Simulation summary

Task: estimate the RPBE result for a (0001) slab of Zr2Pd2P3 (space group R-3m).
Answer: adsorption energy of H by RPBE 0.75 eV, adsorption energy of OH by RPBE 0.90 eV and adsorption energy of H less that of OH by RPBE -0.15 eV

Task: estimate the r²SCAN result for LaTi3SnSb3 (space group P3m1).
Answer: volume 25.2 Å³ per atom

Experimentally, LiLaSiS4 (Ama2) has a band gap of 3.71 eV.
Q: What does HSE give for LiLaSiS4 (space group Ama2)?
A: The computed least direct gap is 3.55 eV.

Q: What does PBE give for the Pt/Pd/Rh(111) slab at T = 150 °C with an applied strain of −1.2%?
A: The d-band centre is -2.48 eV, the lowest exchange energy with the second layer is 0.07 eV, the M-CO stretch of atop CO is 484 cm⁻¹, the desorption temperature is 416 K and the CO coverage is 0.29 ML.